Formula, Space group, Case, Theory, Remark, Calculated E_g [eV], experimental value
Si3Ge3N8, C2, -, HSE06@PBE, -, 4.5, -
In₂GaAlAs₄, Cm, -, HSE03, -, 0.8, -
Zn2PBr, R3m, "sheet, 1 layer", PBE+D2, -, 0.4, -
MgO, Fm-3m, "(001) surface, 8.5 Å film", HSE06, -, 4.9, bulk MgO (Fm-3m): band gap 7.8 eV
WMoO6, Pm, "sheet, 1 layer", optB88-vdW, -, 1.1, -
Zr₂Ti₂Te₅Se₃, -, two-dimensional structure, PBEsol, -, 0.0, -
In₁₆Se₅S₇, Pm, -, HSE06, "doubtful: the step to a band edge, which was taken from another method's bands, may not hold here", 0.5, -
TiAu₄, I4/m, "(110) face, slab thickness = 9.1 Å", WC, -, 0.0, -
GeSiCSn, P3m1, -, HSE06, -, 0.0, -
tetradymite-type Sb₂SeTe₂, -, "two-dimensional structure, layer number N = 1", PBE+D3, -, 0.8, "bulk Sb2SeTe2 (R-3m): band gap 0.34 eV (296 K, optical transmission)"
Ta₂NbSi₆, -, "(001) surface slab, thickness ≈ 13 Å, indexed as {0001} in the underlying hexagonal cell, Mo substituted for the outermost Ta", PBEsol, -, 0.0, -
Zr₄CN, Cmmm, "(010) face, slab thickness = 3.8 Å", PBEsol, -, 0.0, -
Ga3Sb2As, Cm, -, r2SCAN, -, 0.3, -
3R-CuRhO₂, -, "(11-20) face, slab thickness = 6.1 Å", r2SCAN, -, 0.3, "CuRhO2 (R-3m): optical gap 1.9 eV (roughly, at an unstated temperature, by diffuse reflectance, on a powder)"
ZrAlN₂, P-3m1, "(10-10) face, slab thickness = 5.2 Å", BLYP, -, 0.0, -
MoSeTe, C2/m, "two-dimensional structure, 2 monolayers", optB86b-vdW, -, 1.0, -
NbMoN2, P-6m2, "(11-20) surface, 4.4 Å film", PW91, -, 0.0, -
CdMg₄O₅, Cm, -, HSE06@PBE, -, 3.3, -
AlB₂P₃, P3m1, "(11-20) face, slab thickness = 6.8 Å", HSEsol, -, 1.4, -
Sr2TiSnO6, Fm-3m, -, HSE06, -, 4.6, -
Ag2In3, P-3m1, "(10-10) surface, 12.2 Å film", PBEsol, -, 0.0, -
corundum-type In₂O₃, -, -, PBE, -, 1.0, "band gap 3.0 eV (corundum type, approximate)"
LuIn3Al4O12, R3, -, PBEsol, -, 2.7, -
Cd3ZnS2Te2, Cmm2, -, r2SCAN, -, 1.0, -